DFT results

KInS2 in P3m1 | DFT-LDA | hole effective mass (harmonic mean over directions): 0.871 m0
CaAg2La in Fm-3m | HSE06 hybrid DFT | electronic density of states near the Fermi level (within about 0.2 eV): 0.585 states/eV per atom | ⟨vF⟩: 5.714 10⁵ m/s
Ac4Se3SCl4 in P-43m | r2SCAN meta-GGA | highest Γ-point phonon frequency of the simulation cell: 223.6 1/cm | formation energy referenced to the F-43m phases of AcSCl and AcSeCl: 2.115 meV atom⁻¹
ZrSSe in P21/m, monoclinic, under biaxial strain of +0.75% in the (100) plane | optPBE-vdW (remark: without LO-TO splitting) | maximum zone-center phonon frequency (no LO-TO splitting): 299 1/cm
Pb4F4I3Br in I4mm | DD-r²SCANH | theoretical min. direct gap: 3.368 eV
GaNa4Br5 in I4/m, tetragonal | PET-OMat-S (machine-learned potential) | E_f: -1.48 eV atom⁻¹
Mg3Mn2HgSe6 in P3m1, on the lattice of Mg3Mn2HgS6 | MACE-MPA-0 (machine-learned potential) (remark: without LO-TO splitting) | maximum zone-center phonon frequency (no LO-TO splitting): 343 1/cm
PtSnS2Se2 in P-6m2, hexagonal | rVV10 | lowest Γ-point phonon frequency excluding acoustic modes (imaginary reported as negative): -41.88 1/cm
Hf2NSe in R3m, rhombohedral | GGA-PBEsol | elastic constant C13: 138.6 GPa | elastic constant C33: 309.6 GPa | elastic constant C44: 101.3 GPa | free-carrier plasma energy averaged over all directions: 5.293 eV | ωp (basal plane): 5.083 eV | unscreened plasma frequency along c: 5.691 eV
PtV5 in Cmmm, orthorhombic | GGA-PBEsol | lowest Γ-point phonon frequency excluding acoustic modes (imaginary reported as negative): 136.5 1/cm
Ga4Zr3HfSb4 in I4mm, tetragonal | vdW-DF-cx | electronic density of states near the Fermi level (within about 0.4 eV): 0.643 states/eV per atom
chalcopyrite AgAlSe2 in I-42d, +2% uniaxial strain along [100], other dimensions held | TASK | theoretical E_gap: 2.73 eV; vs experiment: unstrained AgAlSe2 (I-42d): band gap 2.55 eV
NaKTe in F-43m | GGA-PBEsol | Voigt-Reuss-Hill Poisson ratio ν_VRH: 0.329 | longitudinal wave velocity of the polycrystalline aggregate: 3.046 km/s | polycrystalline transverse sound velocity: 1.539 km/s | Debye temperature derived from elastic moduli: 152.3 K
AgPd2Sc in P4/mmm, tetragonal | GGA-PBEsol | average volume per atom: 15.8 Å³/atom
TaAl2 in P4/mmm | vdW-DF3-opt2 | electronic density of states near the Fermi level (within about 0.4 eV): 0.644 states/eV per atom
InSb3Se4Te2 in R3m, rhombohedral | rVV10 (remark: doubtful: the gap is so narrow that the bands may be crossed or inverted) | theoretical min. direct gap: 0.331 eV
PdWHf2 in P4/mmm, tetragonal, under uniaxial strain of +4.5% in the [110] direction | TPSS | electronic density of states near the Fermi level (within about 0.2 eV): 0.743 states/eV per atom | ⟨vF⟩: 3.929 10⁵ m/s
AgLi2F3 in Immm, orthorhombic | r2SCAN meta-GGA | lowest Γ-point phonon frequency excluding acoustic modes (imaginary reported as negative): -197.1 1/cm | mean high-frequency relative permittivity: 2.628 | long-wavelength refractive index n∞ averaged over polarisation directions: 1.621
Sn2HfS6 in P-3m1, trigonal, at the lattice parameters of HfSn2Se6 | r²SCAN+D3(BJ) | lowest Γ-point phonon frequency excluding acoustic modes (imaginary reported as negative): 11.51 1/cm
Y3PS2 in P-3m1, trigonal | PET-OMat-S (machine-learned potential) | bulk modulus B0: 88 GPa
PtNa2I6 in R-3, rhombohedral | r2SCAN meta-GGA | hole effective mass (harmonic mean over directions): 0.641 m0
In2Mg2S3Te2 in P-3m1, trigonal | rev-vdW-DF2 (remark: without LO-TO splitting) | maximum zone-center phonon frequency (no LO-TO splitting): 370 1/cm
TlKI2 in R3m, rhombohedral, under uniaxial strain of +3% in the [11-20] direction | SG4 | average volume per atom: 43.4 Å³/atom
VLiBeO4 in I-4, tetragonal, under biaxial strain of +2.25% in the (100) plane | HSE06+BSE | electron–hole binding energy of the lowest direct excitonic state: 2.181 eV | E_opt (first bright exciton): 3.483 eV | RI at 589 nm (incl. excitons): 1.952
HfCoNiSi3 in R3m, at 4 GPa | WC | electronic density of states near the Fermi level (within about 0.2 eV): 0.346 states/eV per atom
ZnMo4C2P in P-6m2, hexagonal | GGA-PBEsol | average volume per atom: 12.7 Å³/atom
Nb2O5 (niobia) in C2/m, monoclinic | r²SCAN+D3(BJ) | average volume per atom: 16.7 Å³/atom; vs experiment: volume 14.64 Å³/atom (diffraction)
Rh2VTa in P4/mmm, tetragonal | PET-OMat-S (machine-learned potential) | average volume per atom: 14.8 Å³/atom
In7PAs6 in R3m, rhombohedral, under uniaxial strain of -2% in the [11-20] direction | GGA-PBEsol (remark: without LO-TO splitting) | maximum zone-center phonon frequency (no LO-TO splitting): 311 1/cm
NbF4 in I4/mmm | optB86b-vdW | theoretical E_gap: 0.00 eV
PtSn2S3Se3 in P3m1, trigonal, under uniaxial strain of -1.2% in the [0001] direction | r²SCAN+D3(BJ) | a: 3.706 Å | cell parameter along the c axis: 17.23 Å | ρ_calc: 6.201 g cm⁻³ | mean nearest-neighbour (NN) spacing: 2.562 Å | smallest first-neighbour distance of sulfur: 2.436 Å | maximum first-shell S–neighbour separation r_max: 2.585 Å
CuIr3 in Cmmm, +1.2% uniaxial strain along [100] | TASK | electronic density of states near the Fermi level (within about 0.2 eV): 1.376 states/eV per atom | ⟨vF⟩: 3.509 10⁵ m/s